DFT results

formula  space group  case  method  result  measured
orthorhombic titanium zirconium vanadium oxide Ti2ZrVO8  C222  -  HSE06  net magnetic moment 0.08 μB/atom  -
monoclinic Al4GeO8  C2/m  -  PBE  computed widest gap near the Fermi level 3.706 eV; computed gap between filled and empty levels 3.706 eV  -
monoclinic zirconium selenide ZrSe2  P21/c  (100) slab, 12.8 Å thick  PBEsol  ionization energy 5.53 eV  ZrSe2 (P-3m1): ionisation energy = 6.12 eV (single crystal, (001) face, photoemission)
rhombohedral lanthanum yttrium aluminum oxide LaYAl2O6  R32  -  PBEsol0  computed widest gap near the Fermi level 6.901 eV; computed gap between filled and empty levels 6.901 eV  -
aluminum arsenide AlAs  -  (110) slab, 8.1 Å thick  HSE06@PBE  ionization energy 5.77 eV  AlAs (F-43m): ionisation energy = 6 eV
cubic Cs2F6Si  Fm-3m  Cu_i (q = 0), 36-atom supercell  HSE06+D3(BJ)  computed gap between filled and empty levels 1.665 eV; net spin moment of the cell 1 μB; largest spin moment on one atom 0.340 μB  -
ZrTiSi4  F222  (110) surface, 8.5 Å film  PBE  work function 3.67 eV  -
trigonal C2Si2SnTa  P3m1  -  PBE  density of states within about 0.2 eV of the Fermi level 0.540 states/eV per atom  -